First-principles data

At the r2SCAN-L level, C8H6N2O2Te4 (P-1, no. 2) (+1.5% isotropic strain within the (010) plane) shows a density of states within about 0.4 eV of the Fermi level of 0.097 states/eV per atom. At the v2-sregTM level, Ba2Nb5O9 (P4/mmm, no. 123) (+0.75% isotropic strain within the (100) plane) shows a density of states within about 0.4 eV of the Fermi level of 0.199 states/eV per atom. At the DFT (PBEsol) level, Co3Ni5Ge4 (P3m1) shows a density of states within about 0.4 eV of the Fermi level of 0.764 states/eV per atom. According to HISS, Mn3FeCo2Ni6 (Pmm2, no. 25) has a density of states within about 0.4 eV of the Fermi level of 0.377 states/eV per atom, a spin polarisation near the Fermi level of -56.35 % and a largest spin moment on one atom of 3.890 μB. At the WC level, Si8Ge3C3Sn2 (Pm, no. 6) (at p = 3 GPa) shows a density of states within about 0.4 eV of the Fermi level of 0.133 states/eV per atom. At the DFT (PBEsol) level, Ru4Co4Si3Ge (Pm, no. 6) shows a density of states within about 0.4 eV of the Fermi level of 0.978 states/eV per atom, a spin polarisation near the Fermi level of -1.69 % and a largest spin moment on one atom of 0.115 μB. At the rVV10 level, ReSTe (Cm, no. 8) shows a density of states within about 0.4 eV of the Fermi level of 0.402 states/eV per atom. At the DFT-LDA level, Ba2Ru2O7 (Fd-3m, no. 227) shows a density of states within about 0.4 eV of the Fermi level of 0.851 states/eV per atom. According to BEEF-vdW, Ga2AlNSb2 (P3m1) has a density of states within about 0.4 eV of the Fermi level of 0.248 states/eV per atom. According to DFT (PBEsol), Ta3MnO8 (Cm, no. 8) (keeping the V3MnO8 lattice) has a density of states within about 0.4 eV of the Fermi level of 0.206 states/eV per atom, a spin polarisation near the Fermi level of 9.74 % and a largest spin moment on one atom of 3.123 μB. At the DFT-LDA level, Nb8AlCr3Mo4 (Pm-3m, no. 221) (keeping the Nb8Ta3AlMo4 lattice) shows a density of states within about 0.4 eV of the Fermi level of 1.028 states/eV per atom. At the r2SCAN meta-GGA level, HfZr2CrC4 (P-1, no. 2) (atomic ordering with P-1 symmetry) shows a density of states within about 0.4 eV of the Fermi level of 0.277 states/eV per atom, a spin polarisation near the Fermi level of 55.54 %, a largest spin moment on one atom of 2.183 μB and an energy relative to the C2/m order of 9.269 meV/atom. At the DFT (PBEsol) level, IrCo2PdGa4 (C2) shows a density of states within about 0.4 eV of the Fermi level of 0.536 states/eV per atom, a spin polarisation near the Fermi level of 2.97 %, a largest spin moment on one atom of 0.627 μB and an energy relative to the R-3m order of 0.180 meV/atom. At the LAK level, Yb3Ag2HgGe3 (Imm2, no. 44) shows a density of states within about 0.4 eV of the Fermi level of 0.477 states/eV per atom. At the DFT (PBEsol) level, MnAu5 (Pmmn, no. 59) (+1.2% isotropic strain within the (100) plane) shows a density of states within about 0.4 eV of the Fermi level of 0.387 states/eV per atom, a spin polarisation near the Fermi level of -27.30 %, a largest spin moment on one atom of 3.962 μB, an energy relative to the unstrained cell of 1.157 meV/atom and a mean in-plane stress, positive in tension of 1.146 GPa. According to r2SCAN meta-GGA, Co2Ge (Pnma) (+1.6% uniaxial strain along [010]) has a density of states within about 0.4 eV of the Fermi level of 0.761 states/eV per atom, a spin polarisation near the Fermi level of -42.65 % and a largest spin moment on one atom of 1.146 μB. According to r2SCAN meta-GGA, MgNiPtIn (P4/mmm) has a density of states within about 0.4 eV of the Fermi level of 0.387 states/eV per atom. According to HSE06+D3(BJ), TaNb5C3Te6 (Cm) has a density of states within about 0.4 eV of the Fermi level of 0.216 states/eV per atom. At the r2SCAN meta-GGA level, Sc4Ni6SiGe (P-3m1, no. 164) (-1.6% uniaxial strain parallel to [11-20]) shows a density of states within about 0.4 eV of the Fermi level of 0.553 states/eV per atom, an energy relative to the unstrained cell of 2.787 meV/atom and a uniaxial stress, positive in tension of -4.083 GPa. At the mBEEF level, RhCo3Ni2Cu6 (I4/mmm, no. 139) shows a density of states within about 0.4 eV of the Fermi level of 0.724 states/eV per atom, a spin polarisation near the Fermi level of -56.90 % and a largest spin moment on one atom of 2.136 μB. According to N12-SX, ZrTiSi4 (P-1) (+1.5% shear strain between [100] and [010]) has a density of states within about 0.4 eV of the Fermi level of 0.211 states/eV per atom. At the r2SCAN meta-GGA level, Hf3Cu2AgS8 (R-3m, no. 166) shows a density of states within about 0.4 eV of the Fermi level of 0.301 states/eV per atom. According to r2SCAN meta-GGA, Ti5Co6Cu (Immm, no. 71) (+1.5% uniaxial strain parallel to [001]) has a density of states within about 0.4 eV of the Fermi level of 0.886 states/eV per atom, an energy relative to the unstrained cell of 1.076 meV/atom and a uniaxial stress, positive in tension of 1.619 GPa. According to r2SCAN meta-GGA, PdF2-type CoF2 (moments aligned in the same direction) has a density of states within about 0.4 eV of the Fermi level of 0.843 states/eV per atom, a spin polarisation near the Fermi level of -100 % and a largest spin moment on one atom of 2.692 μB. Experimentally, CoF2 (P42/mnm) has an ordered moment of 2.57 μB (for Co, at a low temperature).